Computed values

| Compound | Symmetry | System | Functional | Result | expt. |
|---|---|---|---|---|---|
| Ti2TaMoRu4 | P4/mmm | - | PET-OMat-S (machine-learned potential) | elastic constant C44 78.95 GPa; VRH Poisson's ratio 0.388; longitudinal sound speed in the polycrystalline material 5.227 km/s; shear sound speed (polycrystalline) 2.236 km/s; Debye temperature from elastic constants 304.5 K | - |
| B2 AlRu | - | - | DFT (PBE) | elastic constant C44 125.5 GPa; VRH Poisson's ratio 0.278; longitudinal sound speed in the polycrystalline material 6.645 km/s; shear sound speed (polycrystalline) 3.682 km/s; Debye temperature from elastic constants 512.3 K | Poisson's ratio 0.28 (polycrystal, experimental column of Table 8) |
| Li-Co-Al compound LiCoAl₂ | No. 225 | - | DFT (PBE) | elastic constant C44 104.6 GPa; VRH Poisson's ratio 0.236; longitudinal sound speed in the polycrystalline material 7.156 km/s; shear sound speed (polycrystalline) 4.207 km/s; Debye temperature from elastic constants 597.0 K | - |
| Pd | No. 225 | - | DFT (r2SCAN) | elastic constant C44 63.17 GPa; VRH Poisson's ratio 0.397; longitudinal sound speed in the polycrystalline material 4.521 km/s; shear sound speed (polycrystalline) 1.869 km/s; Debye temperature from elastic constants 255.5 K | C44 71.7 GPa (fcc, 298 K), Poisson's ratio 0.38 (polycrystalline average), longitudinal speed of sound 4.599 km/s (298 K, quasi-isotropic), transverse speed of sound 1.958 km/s (298 K, quasi-isotropic), Debye temperature 275 K (fcc, calorimetric, approximate) |
| rock salt CZr | - | - | DFT (PBEsol) | elastic constant C44 154.6 GPa; VRH Poisson's ratio 0.210; longitudinal sound speed in the polycrystalline material 8.292 km/s; shear sound speed (polycrystalline) 5.022 km/s; Debye temperature from elastic constants 707.9 K | C44 160 GPa (roughly, at room temperature, from phonon dispersion curves), Poisson's ratio 0.19 (298 K), longitudinal speed of sound 8.24 km/s (298 K), Debye temperature 699 K (experimental value quoted from Chang) |
| Sc5GaN6 | P-3m1 | - | MACE-MPA-0 (machine-learned potential) | elastic constant C44 121.0 GPa; VRH Poisson's ratio 0.220; longitudinal sound speed in the polycrystalline material 9.020 km/s; shear sound speed (polycrystalline) 5.404 km/s; Debye temperature from elastic constants 796.4 K | - |
| niobium phosphide NbP | No. 109 | - | PBE+D3(BJ)-ATM | elastic constant C44 99.30 GPa; VRH Poisson's ratio 0.268; longitudinal sound speed in the polycrystalline material 7.242 km/s; shear sound speed (polycrystalline) 4.075 km/s; Debye temperature from elastic constants 540.7 K | C44 109 GPa (tetragonal non-centrosymmetric, single crystal, 77 K, ultrasound pulse-echo) |
| AlC₂PbY₆ | No. 123 | - | PET-OMAD-S (machine-learned potential) | elastic constant C44 62.68 GPa | - |
| Cu | Fm-3m | - | DFT (PBEsol) | elastic constant C44 96.44 GPa | C44 75.3 GPa (fcc) |
| As₃B₂Ga | No. 156 | in the unit cell of AlB₂As₃ | DFT (PBEsol) | elastic constant C44 61.71 GPa; VRH Poisson's ratio 0.215; longitudinal sound speed in the polycrystalline material 6.053 km/s; shear sound speed (polycrystalline) 3.647 km/s; Debye temperature from elastic constants 471.5 K | - |
| CSi₃ | No. 156 | - | GFN1-xTB (tight binding) | elastic constant C44 50.82 GPa | - |
| LiCa2Tl | Fm-3m | - | PBE+D3(BJ) | elastic constant C44 31.92 GPa; VRH Poisson's ratio 0.208; longitudinal sound speed in the polycrystalline material 3.639 km/s; shear sound speed (polycrystalline) 2.209 km/s; Debye temperature from elastic constants 241.4 K | - |